Computed values

Cd5OTe4 (I-4m2) by DFT-HSE06 → theoretical band gap 1.19 eV
Ag2FeSnS4 (Fmm2), (001) in-plane biaxial strain of +1% by SevenNet-0 (machine-learned potential) → energy relative to the unstrained cell 0.636 meV/atom, mean in-plane stress, positive in tension 0.435 GPa
MnCrSi2 (P21) by PBEsol+DMFT → largest lasting moment of a d shell in the paramagnet 0.840 μB, largest instantaneous moment of a d shell 2.067 μB, mass enhancement of the quasiparticles 1.877
Ge3Cl8 (F-43c), at 6 GPa by GW (G0W0 from PBE) → theoretical smallest direct gap 6.083 eV
SnGe10C3 (Imm2) by DFT (LDA) → density of states within about 0.4 eV of the Fermi level 0.187 states/eV per atom
thortveitite-type Y2Si2O7 by DFT-PBEsol → shear modulus (Hill average) 59.50 GPa, Young's modulus (Hill average) 157.0 GPa, Poisson's ratio (Hill average) 0.319, longitudinal speed of sound in a polycrystal 7.457 km/s, transverse speed of sound in a polycrystal 3.842 km/s [lab value: shear modulus 65 GPa, Young's modulus 170 GPa, Poisson's ratio 0.32]
InGa3PAs2Sb (P1) by DFT-PBEsol (remark: doubtful: the gap is so narrow that the bands may be crossed or inverted) → theoretical band gap 0.12 eV
AlB4Sb3As2 (R3m) by PET-OMat-S (machine-learned potential) → volume 18.3 Å³ per atom
Al7AsSb6 (I-4m2) by r2SCAN+rVV10 → volume 28.2 Å³ per atom
SnZrS3Te (P3m1) by rev-vdW-DF2 → volume 25.2 Å³ per atom
C8H6I4 (P-1) by r2SCAN+D3(BJ) → lowest optical phonon at the zone centre (negative if imaginary) 25.73 cm⁻¹
Nb8Re (I4/mmm), at 16 GPa by PBEsol+DMFT → largest lasting moment of a d shell in the paramagnet 0.100 μB, largest instantaneous moment of a d shell 1.725 μB, mass enhancement of the quasiparticles 1.092
Zr4RhGa (P4/mcc), on the lattice of Zr4CoGa by DFT-PBEsol → density of states within about 0.4 eV of the Fermi level 1.156 states/eV per atom
Si4H8N2S2 (C2/c) by rVV10 → mean electron effective mass 1.08 electron masses
RhPdIn2 (P4/mmm), P4/mmm starting geometry (form 2) by PET-OMat-S (machine-learned potential) → volume 17.5 Å³ per atom
TaCoNiGa (P-42m) by DFT-PBEsol → net magnetic moment 0.18 μB per atom
TiMoAs2 (Pmc21), [001] axis strained uniaxially by +2% by WC → density of states within about 0.2 eV of the Fermi level 0.473 states/eV per atom
Zr6CN4O (C2), (001) in-plane biaxial strain of -3% by DFT-r2SCAN → longest distance from C to its first shell of neighbours 2.256 Å, strain normal to the (001) plane 2.387 %
post-perovskite MgGeO3 by optB88-vdW → hole mass (harmonic mean over directions) 1.737 m_e
In2AlGa2P4As (Cm), [100] axis strained uniaxially by -1.2% by DFT-PBEsol → hole mass (harmonic mean over directions) 0.321 m_e, energy relative to the unstrained cell 1.234 meV/atom, uniaxial stress, positive in tension -1.410 GPa
C6Cl2N2S4 (P21/c), at 6 GPa by HSE06+D3(BJ) → theoretical band gap 0.78 eV
NpNi2Sn2 (I4/mmm) by DFT-r2SCAN → density of states within about 0.4 eV of the Fermi level 0.861 states/eV per atom, largest spin moment on one atom 4.003 μB
Mn2B (I4/mcm), at 2 GPa by DFT-r2SCAN → change in volume -0.567 %
LiVPtHg (F-43m), in the LiVPtZn lattice by DFT (LDA) → shear modulus (Hill average) 52.75 GPa, Young's modulus (Hill average) 149.2 GPa, elastic constant C11 312.9 GPa, elastic constant C12 280.8 GPa, elastic constant C44 110.2 GPa